Simulation summary

α-SnS (space group Pnma) by DFT-HSE06 -> computed minimum direct energy gap 1.48 eV [experiment: smallest direct gap = 1.29 eV (orthorhombic layered Pmcn, 300 K, polarised photoluminescence)]
PS2Th3 (space group #71) by derived from the RPA on the volume (on r2SCAN's orbitals) -> RPA-calculated Th mass loading per unit volume 8.19 g/cc